Simulation summary

As2BiLu4Sb (space group P2/m, #10) / HSE06 / calculated E_gap: 0.00 eV
zircon LuO4V, gadolinium incorporated on the vanadium sublattice (Gd_{V}), 1/6 substitution / PBEsol / calculated largest energy gap near the Fermi level: 1.382 eV / calculated HOMO-LUMO gap: 0.407 eV [lab value: LuO4V (I41/amd): optical gap 3.76 eV (at an unstated temperature, by optical absorption, on a single crystal)]
TaPt4Zn3 (space group P4/mmm) / r²SCAN+SOC / DOS within ~0.4 eV of E_F: 0.335 states/eV per atom
Al6Rh5Ru (space group Immm, #71), (001)-oriented surface, 6.3 Å thin film / PET-OMat-S (machine-learned potential) / surface energy γ: 1.91 J/m2
Sc2Y3 (space group R-3m, #166) / r²SCAN / DOS within ~0.2 eV of E_F: 1.608 states/eV per atom
Te (space group Pm-3m, #221), (110)-oriented surface, 8.9 Å thin film / HSE06 / DOS within ~0.2 eV of E_F: 0.741 states/eV per atom
MgZn3SeSTe2 (space group C2) / PBEsol (remark: doubtful) / directionally averaged hole effective mass (harmonic mean): 0.294 mₑ
In2MgPo4 (space group I-4, #82), neutral polonium-on-magnesium antisite (PoMg), 35-atom supercell, referenced to the pure elements / r²SCAN (remark: doubtful) / formation energy E_f: 3.36 eV
Al2GaP2Sb (space group Cm, #8), neutral gallium self-interstitial (Ga_{i}), 54-atom supercell, referenced to the pure elements / r²SCAN+D3(BJ) (remark: doubtful) / formation energy E_f: 3.02 eV
Ba3FeO9RuZn (space group P3m1, #156) / PBEsol+DMFT (remark: not the ground state) / maximum long-time d-shell magnetic moment in the paramagnetic phase: 3.041 μB / max. d-shell μ_inst: 3.286 μB
Fe2NiPt (space group I-4m2, #119), (100)-oriented surface, 7.3 Å thin film / vdW-DF2 (remark: doubtful: it includes the strain energy of another functional's geometry) / surface energy γ: 1.83 J/m2
TiIrGe (space group P-6m2), (11-20) surface, 8.5 Å film / r²SCAN+SOC / DOS within ~0.2 eV of E_F: 0.912 states/eV per atom
wurtzite-derived N3PZn2, arsenic incorporated on the phosphorus sublattice (AsP), 1/6 substitution / GAM (remark: doubtful: it includes the strain energy of another functional's geometry) / substitutional energy: 2.55 eV
RbSb2TlZn2 (space group P-3m1, #164), (11-20)-oriented surface, 9.0 Å thin film / HSE06 / calculated min. direct gap: 1.111 eV
BiPSc2 (space group P6_3/mmc, #194) / HSEsol+SOC / calculated E_gap: 0.00 eV
C2TaZr (space group Pmmn, #59), (010)-oriented surface, 6.8 Å thin film / r²SCAN / work function φ: 3.36 eV